C23H19N3S2 (C2): theory against experiment

### Volume
| source | value | notes |
|---|---|---|
| experiment | 10.17 Å³/atom | 173 K, diffraction |
| r2SCAN+rVV10 | 9.76 Å³/atom | calculated |